Computed values

B2 ZrRu in Pm-3m, #221 by PBE => stiffness matrix element C44 63.45 GPa, ν_VRH 0.309, longitudinal acoustic velocity (polycrystalline average) 5.632 km/s, polycrystalline shear wave velocity 2.960 km/s, Debye temperature (elastic) 379.9 K, Drude plasma energy ħω_p averaged over directions 4.972 eV
ordered Ta0.75Nb0.25 in Fm-3m, #225 by PBEsol => average DOS within approximately ±0.4 eV of the Fermi level 1.299 states/eV per atom, Voigt–Reuss–Hill shear modulus 61.67 GPa, isotropic Young's modulus in the Voigt–Reuss–Hill (VRH) scheme 168.1 GPa, maximum zone-centre phonon frequency ω_max of the modelled cell 192.0 cm-1, ΔH_mix from the Im-3m end members Nb and Ta 0.526 meV atom⁻¹, ν_VRH 0.362
TiSiC2 in P-4m2, -2.4% biaxial strain in the (110) plane by PBE => calculated bandgap 0.58 eV
Ag in Fm-3m, at 1.5 GPa by PBE => mean carrier speed at the Fermi energy 14.24 10⁵ m/s, Drude plasma energy ħω_p averaged over directions 9.292 eV, ρ0λ averaged over transport directions 8.264 10⁻¹⁶ Ω m²; vs measured: Ag (Fm-3m) at ambient pressure: plasma energy 9.2 eV (Drude plasma energy)
cubic CsCdCl3 in Pm-3m by PBEsol => CBM effective mass 0.24 mₑ
ordered Ge0.75Si0.25 in P-4m2, #115, under uniaxial strain of +4.5% in the [001] direction by MS2 => calculated direct gap Eg,dir 0.963 eV
B2 RuGa in Pm-3m, #221 by PBEsol => average DOS within approximately ±0.2 eV of the Fermi level 0.888 states/eV per atom, mean carrier speed at the Fermi energy 4.823 10⁵ m/s, Voigt–Reuss–Hill shear modulus 103.3 GPa, isotropic Young's modulus in the Voigt–Reuss–Hill (VRH) scheme 269.1 GPa, stiffness matrix element C11 330.7 GPa, stiffness matrix element C12 175.3 GPa
ordered Nb0.5Ta0.5N in P-3m1, #164, same cell size and shape as HfTaN2 by PBEsol => room-temperature resistivity 31.6 micro-ohm cm
breithauptite (NiSb) in P63/mmc, #194, external pressure of 20 GPa by r2SCAN => softest optical mode frequency at q = 0 (negative if unstable) 172.3 cm-1, 300 K lattice-scattering resistivity in the basal plane 5.059 micro-ohm cm, e-ph resistivity at 300 K (I ∥ c) 6.772 micro-ohm cm, λe-ph 0.221, electron mean free path at 300 K 19.16 nm
AlBAs2 in P-4m2 by PBEsol => incompressibility 96 GPa
NaCl-type SrTe, -0.8% (001) biaxial strain by PET-OMat-S (machine-learned potential) => ΔE vs. the undeformed cell 1.316 meV atom⁻¹, avg. in-plane stress (+ = tension) -0.703 GPa
ordered ScSb0.75P0.25 in Pm-3m, #221 by LAK (remark: doubtful: it includes the strain energy of another functional's geometry) => formation energy per atom -0.95 eV/atom
antifluorite Rb2Se in Fm-3m, at 1 GPa by PET-OMat-S (machine-learned potential) => atomic volume 41.9 Å³ per atom; vs measured: Rb2Se (Fm-3m) at ambient pressure: volume 42.97 Å³/atom (diffraction)
LiAuGe in P63/mmc, #194 by MACE-MPA-0 (machine-learned potential) (remark: without LO-TO splitting) => ω_max(Γ) 311 cm-1
CuRhAl2 in P4/mmm, #123 by PBEsol => softest optical mode frequency at q = 0 (negative if unstable) 86.07 cm-1, 300 K lattice-scattering resistivity in the basal plane 12.24 micro-ohm cm, e-ph resistivity at 300 K (I ∥ c) 18.21 micro-ohm cm, λe-ph 0.508, electron mean free path at 300 K 8.862 nm
ordered Mg0.5Zn0.5Se in R-3m, #166, sheared by +1.12% between the [11-20] and [0001] axes by GLLB-SC (remark: doubtful) => hole effective mass (harmonic mean over directions) 0.587 mₑ
TaNbC in P3m1, #156 by PET-OMAD-S (machine-learned potential) (remark: without LO-TO splitting) => ω_max(Γ) 647 cm-1
rock-salt ScAs in Fm-3m, -2% biaxial strain in the (001) plane by PW91 => calculated bandgap 0.00 eV; vs measured: unstrained ScAs (Fm-3m): band gap 0 eV (metallic, no gap)
Sc2InYN4 in Cmmm by PBEsol => hole effective mass (harmonic mean over directions) 0.418 mₑ
hexagonal close-packed Re, +2.4% biaxial strain parallel to (0001), zero out-of-plane strain by PBEsol => average DOS within approximately ±0.2 eV of the Fermi level 0.890 states/eV per atom, mean carrier speed at the Fermi energy 4.543 10⁵ m/s, Drude plasma energy ħω_p averaged over directions 7.198 eV, ab-plane unscreened plasma frequency 6.632 eV, bare c-axis plasma frequency ωp,c 8.212 eV, ρ0λ averaged over transport directions 5.976 10⁻¹⁶ Ω m²
AuCu3-type LaPd3 by rev-vdW-DF2 => atomic volume 18.5 Å³ per atom; vs measured: volume 18.85 Å³/atom (diffraction)
rutile GeO2 in P42/mnm, at 1.5 GPa by PBEsol => incompressibility 237 GPa; vs measured: GeO2 (rutile, P42/mnm) at ambient pressure: bulk modulus 265 GPa (single crystal, isothermal, K' assumed 4, diamond anvil cell XRD)
LiGa2 in Fm-3m, on the lattice of AuGa2 by PBE => average DOS within approximately ±0.2 eV of the Fermi level 0.438 states/eV per atom, mean carrier speed at the Fermi energy 11.00 10⁵ m/s, stiffness matrix element C11 21.83 GPa, stiffness matrix element C12 20.86 GPa, stiffness matrix element C44 -2.84 GPa
YSeH in P-6m2 by r2SCAN => calculated bandgap 2.07 eV
zinc-blende TiC by PBEsol => CBM effective mass 0.51 mₑ
body-centered cubic K, -2.4% (110) biaxial strain by PBEsol => atomic volume 69.0 Å³ per atom; vs measured: unstrained K (Im-3m): volume 72.23 Å³/atom (78 K, diffraction)
Li2AuSn in F-43m, #216 by optB88-vdW => atomic volume 17.8 Å³ per atom; vs measured: volume 16.68 Å³/atom (diffraction)
NiAgIr2 in P4/mmm, on the lattice of NiAgCu2 by PBEsol => mean nearest-neighbour (NN) spacing 2.583 angstrom, average distance from the Ir site to its 12 nearest neighbors 2.598 angstrom
B1 TaC, +3.6% [001] uniaxial strain, lateral dimensions fixed by PBEsol (remark: doubtful) => room-temperature resistivity 20.8 micro-ohm cm; vs measured: unstrained TaC (Fm-3m): resistivity 25 μΩ cm (298 K)
Ta2Ag in P-3m1, #164 by EAM (force field) (remark: doubtful: it relaxed to a cell whose proportions differ from the given one's by over 8%) => Voigt–Reuss–Hill shear modulus 49.61 GPa, isotropic Young's modulus in the Voigt–Reuss–Hill (VRH) scheme 135.1 GPa, stiffness matrix element C11 240.3 GPa, stiffness matrix element C12 122.2 GPa, stiffness matrix element C13 111.3 GPa, stiffness matrix element C33 296.4 GPa
BaAlSi in P-6m2, on the lattice of BaAlGe by PBE => average DOS within approximately ±0.2 eV of the Fermi level 0.543 states/eV per atom, mean carrier speed at the Fermi energy 4.477 10⁵ m/s
PbAlGeH in P3m1 by HSE03 => calculated bandgap 0.00 eV